At the PET-OMAD-S+D3(BJ) (machine-learned potential) level, NiAs-type BaO (P63/mmc) (+2% biaxial strain in the (10-10) plane) shows a min. optical phonon freq. at Γ (imag. as negative) of 81.38 cm⁻¹, a lattice thermal conductivity (κ$_{xx}$ + κ$_{yy}$ + κ$_{zz}$)/3 at 300 K of 4.124 W/m-K, a κ$_{lat}$ ⊥ c at 300 K of 3.578 W/m-K, a κ$_{L}$ along the c axis at 300 K of 5.218 W/m-K and an orientation-averaged phonon thermal conductivity at 300 K for isotopically pure material of 4.132 W/m-K. As measured, unstrained BaO (Fm-3m) has a thermal conductivity of 2.3 W/(m K) (300 K), a thermal conductivity of 3 W/(m K) (ceramic, 298 K) and a thermal conductivity of 3 W/(m K) (300 K, experimental value quoted from Landolt-Börnstein). At the HSE06 level, ordered NbGa$_{0.5}$Al$_{1.5}$ (R$\bar{3}$m, no. 166) (in the Hf$_{2}$GaAl$_{3}$ lattice) shows a min. optical phonon freq. at Γ (imag. as negative) of 61.88 cm⁻¹. According to PET-OMat-S (machine-learned potential), RuWCN (I4$_{1}$md, no. 109) has a min. optical phonon freq. at Γ (imag. as negative) of -127.8 cm⁻¹. At the r²SCAN level, Ba$_{3}$SeO$_{6}$ (R$\bar{3}$, no. 148) shows a min. optical phonon freq. at Γ (imag. as negative) of 56.01 cm⁻¹. At the r²SCAN level, Ba3SrPb2S8 (C2) (on the lattice of Ba3SrSn2S8) shows a min. optical phonon freq. at Γ (imag. as negative) of 49.71 cm⁻¹, a mean electronic dielectric constant ε$_{∞}$ of 5.543 and a directionally averaged long-wavelength refractive index of 2.354. At the PET-MAD-S 1.6 (machine-learned potential) level, PdSnF$_{6}$ (R$\bar{3}$, no. 148) ((0001) plane strained biaxially by +0.75%) shows a min. optical phonon freq. at Γ (imag. as negative) of -69.87 cm⁻¹. At the HSE06 level, MnAl (Pm$\bar{3}$m, no. 221) ((111) plane strained biaxially by +1%) shows a min. optical phonon freq. at Γ (imag. as negative) of 270.8 cm⁻¹. According to PBEsol, In2GaBi3 (I-4m2) (remark: metallic, and in good metals electrons carry most of the heat; the lattice part leaves out scattering by electrons, so may be too high) has a min. optical phonon freq. at Γ (imag. as negative) of 22.91 cm⁻¹, a lattice thermal conductivity (κ$_{xx}$ + κ$_{yy}$ + κ$_{zz}$)/3 at 300 K of 3.043 W/m-K, a κ$_{lat}$ ⊥ c at 300 K of 3.277 W/m-K, a κ$_{L}$ along the c axis at 300 K of 2.575 W/m-K and an orientation-averaged phonon thermal conductivity at 300 K for isotopically pure material of 3.047 W/m-K. At the r²SCAN+D3(BJ) level, TiSnPtS$_{6}$ (R3, no. 146) (at 6 GPa) shows a min. optical phonon freq. at Γ (imag. as negative) of -65.95 cm⁻¹. According to HSE06+D3(BJ), PtZr$_{2}$S$_{3}$Se$_{3}$ (P3m1, no. 156) has a min. optical phonon freq. at Γ (imag. as negative) of 30.56 cm⁻¹. At the PBEsol level, LiAgCdSiSe$_{3}$Te (P1, no. 1) shows a min. optical phonon freq. at Γ (imag. as negative) of 33.90 cm⁻¹. According to r²SCAN, Cd2HgSSe2 (P3m1) has a min. optical phonon freq. at Γ (imag. as negative) of 23.11 cm⁻¹.